Calculated properties

r2SCAN+rVV10 predicts that a Ga atom occupying an In lattice site (Ga_In) (site 2 of 2) in monoclinic intermetallic Mg5In2 (C2/m, No. 12) (Ga doping level: 25%) has an average DOS within approximately ±0.4 eV of the Fermi level of 0.333 states/eV per atom.
PW91 gives a Hg atom occupying a Ga lattice site (Hg_Ga) in trigonal As2GaIn2Sb (P3m1, No. 156) (1/4 substitution) an average DOS within approximately ±0.4 eV of the Fermi level of 0.142 states/eV per atom.
r2SCAN+rVV10 gives shandite-type Rh3S2Sn2 an average DOS within approximately ±0.4 eV of the Fermi level of 0.446 states/eV per atom.
rev-vdW-DF2 predicts that tetragonal cobalt nickel silicide (Co3NiSi8) (I4/mmm, No. 139) has an average DOS within approximately ±0.4 eV of the Fermi level of 0.274 states/eV per atom.
DFT (PBEsol) gives Ge substituting for Cu in NiCu (Pm-3m) (12.5% Ge) an average DOS within approximately ±0.4 eV of the Fermi level of 0.676 states/eV per atom.
revPBE predicts that monoclinic GePt4Si (C2/m, No. 12) has an average DOS within approximately ±0.4 eV of the Fermi level of 0.278 states/eV per atom.
DFT (PBE) predicts that L12 FeNi3 has an average DOS within approximately ±0.4 eV of the Fermi level of 0.823 states/eV per atom, a spin polarisation in the vicinity of the Fermi level of -57.82 % and a maximum site-projected spin moment of 2.863 μ_B. As measured, it has an ordered moment of 2.75 μB (for Fe, neutron diffraction).
DFT (PBE) predicts that a neutral missing In atom (v_In) (next to 1 P and 3 Sb) in trigonal AlIn2PSb2 (P3m1, No. 156) (supercell of 24 atoms) has an average DOS within approximately ±0.4 eV of the Fermi level of 0.303 states/eV per atom.